First-principles data

| compound | space group | observed | theory | theoretical band gap [eV] |
|---|---|---|---|---|
| Ni2KP2 | C2/m, monoclinic | - | DFT (r2SCAN) | 0.0 |
| KAs3O4Cl2 | P1, triclinic | - | an optimally tuned hybrid with spin-orbit coupling | 6.8 |
| TaGaEu2O6 | P2_1/c, monoclinic | - | DFT (PBE) | 0.4 |
| TiCoBi | F-43m | - | hybrid DFT (HSE06) | 1.1 |
| Cs3NiO2(O2)2 | P1 | - | r²SCAN+U | 0.7 |
| BiMnThN | P4/nmm, tetragonal | - | r²SCAN+rVV10 | 0.5 |
| IrLaH6 | Pa-3, cubic | - | hybrid DFT (HSE06) | 3.5 |
| SrCa3B16O28 | Pm | - | DFT (r2SCAN) | 7.1 |
| FeMn3Lu2B4 | P4_2/mcm, tetragonal | - | DFT (r2SCAN) | 0.0 |
| anatase hafnium dioxide | I4_1/amd, tetragonal | HfO2 (phase not stated): band gap 5.8 eV (approximate value) | hybrid DFT (HSE06) | 6.1 |
| HfAgRbTe3 | P2_1/m, monoclinic | - | hybrid DFT (HSE06) | 0.8 |
| SnSrN2 | I-42d, tetragonal | - | hybrid DFT (HSE06) | 2.2 |
| Ni3S8 | R-3, rhombohedral | - | DFT (PBE) | 0.0 |
| Ba3Mg2Cd4Zn6 | I4/mmm | - | DFT (r2SCAN) | 0.0 |
| Mg2H7B | C2, monoclinic | - | DFT (r2SCAN) | 3.9 |
| LiClO3 (lithium chlorate) | P1, triclinic | - | hybrid DFT (HSE06) | 5.1 |
| antifluorite silver(I) telluride | Fm-3m, cubic | Ag2Te (P21/c): band gap 0.06 eV | DFT (PBE) | 0.0 |
| BiSrCs | P4/nmm, tetragonal | - | hybrid DFT (HSE06) | 1.4 |
| Pd3BaAs2Te2 | R-3m, rhombohedral | - | hybrid DFT (HSE06) | 0.2 |
| BiAg5Se4 | P2/m, monoclinic | - | hybrid DFT (HSE06) | 0.5 |
| LiLuSe2 | P4/mmm | - | hybrid DFT (HSE06) | 1.0 |
| MoLa2O6 | I-42m, tetragonal | band gap 3.65 eV (powder, absorption edge from reflection spectrum) | hybrid DFT (HSE06) | 5.0 |
| BiRb3F6 | R-3, rhombohedral | - | hybrid DFT (HSE06) | 6.2 |
| TaRbS3 | Cmc2_1, orthorhombic | - | r²SCAN+rVV10 | 0.4 |